DFT results

trigonal Se (elemental selenium) (P3<sub>2</sub>21) by PET-MAD-S 1.6+D3(BJ) (machine-learned potential) -> volume per atom 29.4 A^3/atom; vs measured: Se (P21/c): volume 28.47 Å³/atom (173 K, diffraction)
beta-gallium monoselenide, initial space group P63/mmc by DFT-LDA -> formation energy per atom -0.55 eV per atom; vs measured: GaSe (phase not stated): formation enthalpy -38 kcal/mol (298 K)